Simulation summary

ordered ScAl0.5Ga0.5O3 (space group Cm, no. 8) by PBEsol => lattice constant a 11.75 Å, lattice constant b 3.051 Å, lattice constant c 6.354 Å, density 4.306 g/cm³, mean distance to the nearest neighbour 1.921 Å, β of the conventional cell 106.8 °
ordered ZrSe0.5Te1.5 (space group P3m1, no. 156), -1.2% axial strain in the [1-100] direction by rVV10 => lattice constant a 3.882 Å, lattice constant c 27.53 Å, density 5.909 g/cm³, mean distance to the nearest neighbour 2.874 Å, shortest distance from Zr to its first shell of neighbours 2.732 Å, longest distance from Zr to its first shell of neighbours 2.989 Å
FeCo (space group Amm2, no. 38), (100)-plane biaxial strain: +2.4% by PBEsol => lattice constant a 3.888 Å, lattice constant b 2.852 Å, lattice constant c 12.13 Å, density 8.502 g/cm³, mean distance to the nearest neighbour 2.411 Å, shortest distance from Co to its first shell of neighbours 2.411 Å [experiment: unstrained FeCo (phase not stated): density 8031 kg/m³]
tetrataenite (FeNi) by PBE => lattice constant a 2.514 Å, lattice constant c 3.576 Å, density 8.412 g/cm³, mean distance to the nearest neighbour 2.514 Å, shortest distance from Ni to another atom 2.514 Å [experiment: a = 2.533, c = 3.582 Å (tetrataenite, tetraauricupride type, primitive tetragonal cell, Z=1); FeNi (tetrataenite, P4/mmm): density 8.28 g/cm³]
aluminium arsenide, +0.75% axial strain in the [111] direction by PBEsol => lattice constant a 5.690 Å, density 3.675 g/cm³, mean distance to the nearest neighbour 2.462 Å, shortest distance from As to its first shell of neighbours 2.462 Å, longest distance from As to its first shell of neighbours 2.470 Å, mean transverse strain -0.157 % [experiment: unstrained AlAs (zincblende, F-43m): a = 5.66 Å (291 K), density 3.76 g/cm³ (calculated from lattice parameter)]
In3Au3Co2 (space group P3m1, no. 156) by rVV10 => lattice constant a 3.926 Å, lattice constant c 12.94 Å, density 10.12 g/cm³, mean distance to the nearest neighbour 2.652 Å, shortest distance from Au to its first shell of neighbours 2.469 Å, longest distance from Au to its first shell of neighbours 2.996 Å
GaInZn2O5 (space group P63/mmc, no. 194) by PBEsol => lattice constant a 3.306 Å, lattice constant c 22.41 Å, density 6.190 g/cm³, mean distance to the nearest neighbour 1.976 Å, shortest distance from Zn to its first shell of neighbours 1.959 Å, longest distance from Zn to its first shell of neighbours 1.999 Å [experiment: a = 3.292, c = 22.52 Å ((1,2)-type)]
Al3Co (space group P-6m2, no. 187) by PBEsol => lattice constant a 2.800 Å, lattice constant c 8.249 Å, density 4.149 g/cm³, mean distance to the nearest neighbour 2.507 Å
Au3Ba2ScO7 (space group Pmmm, no. 47), at a pressure of 8 GPa by PBEsol => lattice constant a 3.811 Å, lattice constant b 4.099 Å, lattice constant c 11.99 Å, density 9.067 g/cm³, mean distance to the nearest neighbour 2.147 Å, mean distance from the Au site to its first shell of neighbours 2.067 Å
CdCaGe (space group P-62m, no. 189) by r2SCAN => lattice constant a 7.316 Å, lattice constant c 4.475 Å, density 5.407 g/cm³, mean distance to the nearest neighbour 2.885 Å [experiment: a = 7.306, c = 4.479 Å (hexagonal P-62m, powder XRD)]
PtSnTe4 (space group P2/m, no. 10), -1.2% axial strain in the [010] direction by PBEsol => lattice constant a 5.430 Å, lattice constant b 4.081 Å, lattice constant c 7.274 Å, density 8.492 g/cm³, mean distance to the nearest neighbour 2.759 Å, shortest distance from Te to its first shell of neighbours 2.713 Å
ReMoW2Se8 (space group Pm, no. 6) by PBE+D3(BJ) => lattice constant a 5.914 Å, lattice constant b 3.250 Å, lattice constant c 12.71 Å, density 8.755 g/cm³, mean distance to the nearest neighbour 2.531 Å, β of the conventional cell 95.84 °
GaSc2N3 (space group P3m1, no. 156), 17% unlike-species pairs, P3m1 ordering by PBEsol => lattice constant a 3.409 Å, lattice constant c 15.67 Å, density 4.247 g/cm³, mean distance to the nearest neighbour 2.022 Å
Na8InHg3Pb4 (space group P-6m2), -1.5% biaxial strain in the (0001) plane by PBE => lattice constant a 5.175 Å, lattice constant c 20.50 Å, density 6.038 g/cm³, mean distance to the nearest neighbour 3.183 Å, shortest distance from Hg to its first shell of neighbours 2.988 Å, longest distance from Hg to its first shell of neighbours 3.662 Å
NiTeSe (space group P3m1), +1% uniaxial strain along [0001] by PBEsol => lattice constant a 3.688 Å, lattice constant c 4.954 Å, density 7.547 g/cm³, mean distance to the nearest neighbour 2.456 Å, shortest distance from Se to its first shell of neighbours 2.420 Å, longest distance from Se to its first shell of neighbours 2.420 Å [experiment: unstrained NiTeSe (kitkaite, P-3m1): density 7.19 g/cm³ (from lattice constants, X-ray)]
CrV3Pr (space group Pbcm, no. 57) by PBE => lattice constant a 14.84 Å, lattice constant b 5.305 Å, lattice constant c 4.680 Å
HfTaTiVSi8 (space group Cm), +2% uniaxial strain along [010] by PBEsol => lattice constant a 15.24 Å, lattice constant b 3.617 Å, lattice constant c 7.105 Å, density 6.544 g/cm³, mean distance to the nearest neighbour 2.499 Å, shortest distance from Si to its first shell of neighbours 2.351 Å
TiMg2GeO6 (space group R3, no. 146) by PBE => lattice constant a 5.063 Å, lattice constant c 13.92 Å, density 4.274 g/cm³, mean distance to the nearest neighbour 1.918 Å
ordered WSe1.75Te0.25 (space group P3m1, no. 156) by PBE+D3(BJ) => lattice constant a 3.307 Å, lattice constant c 25.82 Å, density 9.614 g/cm³, mean distance to the nearest neighbour 2.553 Å, shortest distance from Se to its first shell of neighbours 2.533 Å, longest distance from Se to its first shell of neighbours 2.541 Å
TiNbGe2 (space group Cmmm) by r2SCAN => lattice constant a 3.647 Å, lattice constant b 4.744 Å, lattice constant c 7.584 Å, density 7.239 g/cm³, mean distance to the nearest neighbour 2.613 Å, shortest distance from Ge to its first shell of neighbours 2.594 Å
elemental selenium (space group P3121, no. 152), (0001)-plane biaxial strain: -3% by PBE+D3(BJ) => lattice constant a 3.938 Å, lattice constant c 5.226 Å, density 5.606 g/cm³, mean distance to the nearest neighbour 2.461 Å, shortest distance from Se to its first shell of neighbours 2.461 Å, longest distance from Se to its first shell of neighbours 2.461 Å [experiment: unstrained Se (gray, hexagonal, P3121): a = 4.364, c = 4.959 Å; unstrained Se (hexagonal, P3121): density 4.8 g/cm³ (300 K)]
ordered Na0.5Li0.5AsF6 (space group R-3m, no. 166) by PBE => lattice constant a 5.548 Å, lattice constant c 27.95 Å, density 2.726 g/cm³, mean distance to the nearest neighbour 1.823 Å
Co3Zn2O8 (space group P63mc), +1% biaxial strain in the (0001) plane by r2SCAN => lattice constant a 5.702 Å, lattice constant c 9.134 Å, density 5.624 g/cm³, mean distance to the nearest neighbour 1.878 Å, shortest distance from Co to its first shell of neighbours 1.821 Å, longest distance from Co to its first shell of neighbours 1.939 Å
GaInHgSe4 (space group Aem2, no. 39), at a pressure of 0.5 GPa by PBEsol => lattice constant a 8.035 Å, lattice constant b 7.952 Å, lattice constant c 11.46 Å, density 6.362 g/cm³, mean distance to the nearest neighbour 2.490 Å, shortest distance from Se to its first shell of neighbours 2.400 Å
SnCsBr2I (space group Amm2, no. 38), +1% axial strain in the [001] direction by PBEsol => lattice constant a 6.181 Å, lattice constant b 8.083 Å, lattice constant c 8.217 Å, density 4.355 g/cm³, mean distance to the nearest neighbour 3.155 Å, shortest distance from Cs to its first shell of neighbours 4.042 Å
δ-molybdenum mononitride (space group P63mc, no. 186), (0001)-plane biaxial strain: -0.75% by r2SCAN => lattice constant a 5.706 Å, lattice constant c 5.665 Å, density 9.145 g/cm³, mean distance to the nearest neighbour 2.140 Å, shortest distance from Mo to its first shell of neighbours 2.124 Å, longest distance from Mo to its first shell of neighbours 2.220 Å [experiment: unstrained MoN (P63mc): a = 5.737, c = 5.619 Å (diffraction); unstrained MoN (hexagonal): density 9.18 g/cm³ (theoretical density)]
VCrSe2 (space group C2/m), +2.4% uniaxial strain along [010] by PBE => lattice constant a 6.206 Å, lattice constant b 3.959 Å, lattice constant c 5.952 Å, density 5.928 g/cm³, mean distance to the nearest neighbour 2.570 Å, shortest distance from Cr to its first shell of neighbours 2.556 Å
ordered Ga1.5Al0.5BN3 (space group P-6m2, no. 187) by PBE+D3(BJ) => lattice constant a 3.018 Å, lattice constant c 20.62 Å, density 3.489 g/cm³, mean distance to the nearest neighbour 1.743 Å
Sn3NiCsO8 (space group Cm, no. 8) by PBE+U => lattice constant a 14.92 Å, lattice constant b 3.214 Å, lattice constant c 10.61 Å, β of the conventional cell 134.1 °
Ag5CdSn2 (space group Pmm2), -1% uniaxial strain along [100] by PBEsol => lattice constant a 4.695 Å, lattice constant b 6.108 Å, lattice constant c 5.229 Å, density 9.845 g/cm³, mean distance to the nearest neighbour 2.915 Å, shortest distance from Cd to its first shell of neighbours 2.924 Å
Ge2NCl, atomically thin sheet by PBE => lattice constant a 3.349 Å, lattice constant b 5.185 Å, mean distance to the nearest neighbour 2.136 Å, height between the outermost atoms 6.480 Å, shortest distance from Cl to its first shell of neighbours 2.495 Å, longest distance from Cl to its first shell of neighbours 2.495 Å
ordered ZnS0.75Se0.25 (space group P3m1, no. 156) by PBEsol => lattice constant a 3.835 Å, lattice constant c 12.57 Å, density 4.529 g/cm³, mean distance to the nearest neighbour 2.334 Å, shortest distance from S to its first shell of neighbours 2.317 Å, longest distance from S to its first shell of neighbours 2.338 Å